Sc<sub>2</sub>Se (P6<sub>3</sub>mc) by DFT (LDA) -> mean atomic volume 21.2 Å³ per atom
MgPt2In (I4/mmm), -3% biaxial strain in the (001) plane by DFT-PBEsol -> mean atomic volume 15.8 Å³ per atom
SnSi<sub>4</sub>C (Imm2) by OFR2 -> mean atomic volume 18.4 Å³ per atom
Ga3InN3As (P3m1) by DFT-HSE06 -> mean atomic volume 15.1 Å³ per atom
ZnPtV<sub>6</sub> (Pm-3) by MACE-MPA-0 (machine-learned potential) -> mean atomic volume 13.7 Å³ per atom
CdSe (P42/mnm) by bond-order (force field) -> mean atomic volume 29.4 Å³ per atom [experiment: CdSe (P63mc): volume 28.05 Å³/atom (diffraction)]
stannane (C2/c), external pressure of 3 GPa by HSE06+D3 -> mean atomic volume 11.6 Å³ per atom
HfSr<sub>6</sub>O<sub>8</sub> (Fm-3m) by DFT-PBEsol -> mean atomic volume 17.1 Å³ per atom
CsClF<sub>6</sub> (R-3m), +1% axial strain in the [11-20] direction by DFT-PBEsol (remark: doubtful: two programs disagree under PBEsol) -> mean atomic volume 18.4 Å³ per atom
diniobium carbide (P-3m1), -3.6% axial strain in the [0001] direction by DFT-PBEsol -> mean atomic volume 13.5 Å³ per atom
magnesium selenide (R3m), +3% axial strain in the [1-100] direction by PET-MAD-S 1.6 (machine-learned potential) -> mean atomic volume 26.6 Å³ per atom
spinel MgV2O4 (Fd-3m) by DFT-r2SCAN (remark: not the ground state) -> mean atomic volume 10.5 Å³ per atom [experiment: volume 10.66 Å³/atom (diffraction)]
YScZn6 (P4/mmm) by DFT-PBEsol -> mean atomic volume 16.3 Å³ per atom
BiSb3S4Br4 (P1) by PET-OMAD-S+D3(BJ) (machine-learned potential) -> mean atomic volume 24.4 Å³ per atom
B1 sodium chloride, (110) biaxial strain, ε = +2.4% by DFT (LDA) -> mean atomic volume 21.2 Å³ per atom [experiment: unstrained NaCl (Fm-3m): volume 22.43 Å³/atom (diffraction)]
Ga<sub>2</sub>InBAs<sub>4</sub> (R3m) by DFT-HSE06 -> mean atomic volume 21.9 Å³ per atom
magnesium boron nitride (P4/mmm), +2.4% axial strain in the [001] direction by DFT-r2SCAN -> mean atomic volume 10.8 Å³ per atom [experiment: unstrained Mg3BN3 (P63/mmc): volume 12.46 Å³/atom (diffraction)]
Ag<sub>2</sub>ScYSr<sub>2</sub>Se<sub>6</sub> (Cm) by DFT-PBEsol -> mean atomic volume 24.4 Å³ per atom
CuAuZr<sub>2</sub> (I4/mmm) by DFT (LDA) -> mean atomic volume 17.2 Å³ per atom
SnCa<sub>3</sub>Se<sub>4</sub> (P4/mmm), (001) biaxial strain, ε = -2.4% by DFT-PBEsol -> mean atomic volume 24.7 Å³ per atom
AlGa<sub>3</sub>BAs<sub>5</sub> (Imm2) by PET-MAD-S 1.6 (machine-learned potential) -> mean atomic volume 20.8 Å³ per atom
InZr<sub>2</sub>As (R3m) by AM05 -> mean atomic volume 22.0 Å³ per atom
SnAg<sub>2</sub>BaS<sub>4</sub> (I222) by DFT-HSE06 -> mean atomic volume 25.6 Å³ per atom [experiment: volume 24.78 Å³/atom (diffraction)]
YNiO3 (R-3c) by PET-OMat-S (machine-learned potential) -> mean atomic volume 10.8 Å³ per atom